Computed values

Task: estimate the PET-OMAD-S+D3(BJ) (machine-learned potential) result for InAlP2 (Pmc21).
Answer: atomic volume 22.2 Å^3/atom

Q: What does PET-MAD-S 1.6 (machine-learned potential) give for CdZn2O3 (Imm2) ((001) biaxial strain, ε = -0.75%) (remark: without LO-TO splitting)?
A: The maximum zone-center phonon frequency (no LO-TO splitting) is 545 cm⁻¹.

Experiment gives ZnGeN2 (Pna21) a volume of 11.40 Å³/atom (diffraction).
Task: estimate the DFT-PBEsol result for orthorhombic zinc germanium nitride.
Answer: atomic volume 11.3 Å^3/atom

Q: What does PET-MAD-S 1.6 (machine-learned potential) give for Ga2AlAs2Sb (Cm)?
A: The atomic volume is 24.8 Å^3/atom.

Q: What does DFT-r2SCAN give for Sc3InB2N6 (C2)?
A: The heat of formation is -0.90 eV atom⁻¹.

Q: What does DFT-PBE give for Tl6AsSbO6 (Cm) (external pressure of 2 GPa)?
A: The atomic volume is 20.8 Å^3/atom.

Task: estimate the DFT (LDA) result for Cd5S4Se (Immm).
Answer: heat of formation -0.56 eV atom⁻¹

Task: estimate the DFT-PBE result for WMoN2 (P3m1).
Answer: atomic volume 10.2 Å^3/atom